crystal & symmetry & observed & functional & remark & result \\
\hline
K₃TaTe₄ & I-43m, no. 217 & - & PET-OMat-S (machine-learned potential) & - & shear modulus (Hill average) 2.77 GPa; Young's modulus (Hill average) 7.63 GPa; elastic constant C11 23.86 GPa; elastic constant C12 3.89 GPa; elastic constant C44 0.70 GPa; Poisson's ratio (Hill average) 0.379 \\
In₄AsBi₃ & Pmm2, no. 25 & - & SevenNet-l3i5 (machine-learned potential) & - & shear modulus (Hill average) 11.48 GPa; Young's modulus (Hill average) 31.58 GPa; highest zone-centre vibration of the computed cell 192.9 cm⁻¹; Poisson's ratio (Hill average) 0.375; longitudinal speed of sound in a polycrystal 2.987 km/s; transverse speed of sound in a polycrystal 1.335 km/s \\
ordered TlCl₀.₄Br₀.₆ & C2/m, no. 12 & - & PET-MAD-S 1.6 (machine-learned potential) & - & shear modulus (Hill average) 5.73 GPa; Young's modulus (Hill average) 15.65 GPa; Poisson's ratio (Hill average) 0.365; longitudinal speed of sound in a polycrystal 2.082 km/s; transverse speed of sound in a polycrystal 0.960 km/s; elastic Debye temperature 97.91 K \\
In₇P₃As₄ & R3m, no. 160 & - & PET-OMAD-S (machine-learned potential) & - & shear modulus (Hill average) 27.19 GPa; Young's modulus (Hill average) 70.51 GPa; elastic constant C11 100.9 GPa; elastic constant C12 39.48 GPa; elastic constant C13 32.84 GPa; elastic constant C33 107.8 GPa \\
Fr₂CuF₅ & P4/mmm, no. 123 & - & DFT-PBEsol & doubtful & shear modulus (Hill average) 10.66 GPa; Young's modulus (Hill average) 27.85 GPa; elastic constant C11 40.10 GPa; elastic constant C12 6.85 GPa; elastic constant C13 21.59 GPa; elastic constant C33 40.28 GPa \\
Rb₂LaYTe₄ & P2/m, no. 10 & - & MACE-MPA-0 (machine-learned potential) & - & shear modulus (Hill average) 14.32 GPa; Young's modulus (Hill average) 35.93 GPa; Poisson's ratio (Hill average) 0.254; longitudinal speed of sound in a polycrystal 3.040 km/s; transverse speed of sound in a polycrystal 1.745 km/s; elastic Debye temperature 168.6 K \\
LiTaPtHg & F-43m, no. 216 & - & PET-OMat-S (machine-learned potential) & - & shear modulus (Hill average) 44.51 GPa; Young's modulus (Hill average) 121.8 GPa; elastic constant C11 175.5 GPa; elastic constant C12 142.8 GPa; elastic constant C44 84.67 GPa; Poisson's ratio (Hill average) 0.368 \\
MgZn2SSe2 & I-4m2 & - & PET-OMAD-S (machine-learned potential) & - & shear modulus (Hill average) 22.40 GPa; Young's modulus (Hill average) 59.74 GPa; elastic constant C11 99.45 GPa; elastic constant C12 28.96 GPa; elastic constant C13 49.82 GPa; elastic constant C33 82.36 GPa \\
Y₃LiAl₂ & P4/mmm, no. 123 & - & PET-MAD-S 1.6 (machine-learned potential) & - & shear modulus (Hill average) 30.64 GPa; Young's modulus (Hill average) 74.29 GPa; elastic constant C11 71.76 GPa; elastic constant C12 33.24 GPa; elastic constant C13 29.70 GPa; elastic constant C33 60.64 GPa \\
MgSnAsP & I2₁2₁2₁, no. 24 & - & PET-OMat-S (machine-learned potential) & - & shear modulus (Hill average) 25.45 GPa; Young's modulus (Hill average) 65.04 GPa; Poisson's ratio (Hill average) 0.278; longitudinal speed of sound in a polycrystal 4.650 km/s; transverse speed of sound in a polycrystal 2.580 km/s; elastic Debye temperature 285.1 K \\
Ba2Cd2Au4ZnHg & C222 & - & DFT-PBEsol & - & shear modulus (Hill average) 15.21 GPa; Young's modulus (Hill average) 42.23 GPa; Poisson's ratio (Hill average) 0.388; longitudinal speed of sound in a polycrystal 2.796 km/s; transverse speed of sound in a polycrystal 1.196 km/s; elastic Debye temperature 139.0 K \\
Sc6Co3In2Ga & Cmmm & - & PET-OMat-S (machine-learned potential) & - & shear modulus (Hill average) 49.93 GPa; Young's modulus (Hill average) 126.0 GPa; highest zone-centre vibration of the computed cell 266.3 cm⁻¹; energy of mixing from Sc2CoIn and Sc2CoGa in the P4/mmm structure 9.865 meV/atom; Poisson's ratio (Hill average) 0.262; longitudinal speed of sound in a polycrystal 5.244 km/s \\
NbAl & Cmmm, no. 65 & - & PET-OMAD-S (machine-learned potential) & - & shear modulus (Hill average) 58.39 GPa; Young's modulus (Hill average) 154.3 GPa; Poisson's ratio (Hill average) 0.321; longitudinal speed of sound in a polycrystal 6.050 km/s; transverse speed of sound in a polycrystal 3.104 km/s; elastic Debye temperature 407.2 K \\
Zn₅S₂SeTe₂ & R3m, no. 160 & - & DFT-PBEsol & - & shear modulus (Hill average) 27.57 GPa; Young's modulus (Hill average) 71.88 GPa; elastic constant C11 99.45 GPa; elastic constant C12 43.98 GPa; elastic constant C13 36.43 GPa \\
Zn2InN & R-3m & - & SevenNet-l3i5 (machine-learned potential) & - & shear modulus (Hill average) 11.89 GPa; Young's modulus (Hill average) 33.47 GPa; elastic constant C11 98.19 GPa; elastic constant C12 50.39 GPa; elastic constant C13 41.61 GPa; elastic constant C33 84.22 GPa \\
zircon-type ZrSiO₄ & - & shear modulus = 109 GPa (zircon, single crystal, 298 K, isotropic average, nonmetamict), Young's modulus = 165 GPa (zircon, ceramic, 298 K), C11 = 423.7 GPa (zircon, single crystal, nonmetamict), C12 = 75.3 GPa (zircon, 293 K, resonant ultrasound spectroscopy), C13 = 154.2 GPa (zircon, single crystal, 298 K), C33 = 490 GPa (ultrasonic pulse superposition and phase comparison) & DFT-PBEsol & - & shear modulus (Hill average) 101.6 GPa; Young's modulus (Hill average) 264.2 GPa; elastic constant C11 404.4 GPa; elastic constant C12 67.59 GPa; elastic constant C13 150.2 GPa; elastic constant C33 467.0 GPa \\
V₈Rh & I4/mmm, no. 139 & - & PET-OMat-S (machine-learned potential) & - & shear modulus (Hill average) 53.84 GPa; Young's modulus (Hill average) 147.5 GPa; elastic constant C11 291.0 GPa; elastic constant C12 133.4 GPa; elastic constant C13 141.9 GPa; elastic constant C33 277.1 GPa \\
ordered Zn₀.₅Cd₀.₅I₂ & P222₁, no. 17 & - & PET-MAD-S 1.6 (machine-learned potential) & - & shear modulus (Hill average) 5.41 GPa; Young's modulus (Hill average) 13.46 GPa; Poisson's ratio (Hill average) 0.244; longitudinal speed of sound in a polycrystal 1.848 km/s; transverse speed of sound in a polycrystal 1.076 km/s; elastic Debye temperature 103.4 K \\
CuIn₃P₂Se₂ & P-4m2, no. 115 & - & MACE-MPA-0 (machine-learned potential) & - & shear modulus (Hill average) 22.07 GPa; Young's modulus (Hill average) 58.46 GPa; elastic constant C11 93.02 GPa; elastic constant C12 28.37 GPa; elastic constant C13 46.84 GPa; elastic constant C33 70.33 GPa \\
Ca₂Cu₂Sn & Cmmm, no. 65 & - & PET-OMat-S (machine-learned potential) & doubtful: it relaxed to a cell whose proportions differ from the given one's by over 8% & shear modulus (Hill average) 31.50 GPa; Young's modulus (Hill average) 77.13 GPa; Poisson's ratio (Hill average) 0.224; longitudinal speed of sound in a polycrystal 4.257 km/s; transverse speed of sound in a polycrystal 2.538 km/s; elastic Debye temperature 297.9 K \\
InNbO₄ & P2/c, no. 13 & - & DFT-r2SCAN & - & shear modulus (Hill average) 68.47 GPa; Young's modulus (Hill average) 182.6 GPa; Poisson's ratio (Hill average) 0.333; longitudinal speed of sound in a polycrystal 6.641 km/s; transverse speed of sound in a polycrystal 3.323 km/s; elastic Debye temperature 483.0 K \\
La4Hf3ZrGe4 & C2/m & - & MACE-MPA-0 (machine-learned potential) & - & shear modulus (Hill average) 29.11 GPa; Young's modulus (Hill average) 74.50 GPa; highest zone-centre vibration of the computed cell 143.5 cm⁻¹; energy of mixing from LaZrGe and LaHfGe in the I4/mmm structure -0.697 meV/atom; Poisson's ratio (Hill average) 0.280; longitudinal speed of sound in a polycrystal 3.445 km/s \\
Hg₃STe₂ & Cmc2₁, no. 36 & - & PET-MAD-S 1.6 (machine-learned potential) & - & shear modulus (Hill average) 13.48 GPa; Young's modulus (Hill average) 36.65 GPa; highest zone-centre vibration of the computed cell 254.1 cm⁻¹; Poisson's ratio (Hill average) 0.359; longitudinal speed of sound in a polycrystal 2.829 km/s; transverse speed of sound in a polycrystal 1.326 km/s \\
PbSn₃S₄ & Cmmm, no. 65 & - & DFT-PBEsol & - & shear modulus (Hill average) 33.35 GPa; Young's modulus (Hill average) 84.60 GPa; Poisson's ratio (Hill average) 0.268; longitudinal speed of sound in a polycrystal 4.209 km/s; transverse speed of sound in a polycrystal 2.368 km/s; elastic Debye temperature 271.4 K \\